Benchmark for KCu7CdO2(SeO3)2Cl9 (P63/mmc)

Volume: calculated: r2SCAN+U 18.64 Å³/atom | experiment: 18.51 Å³/atom (diffraction)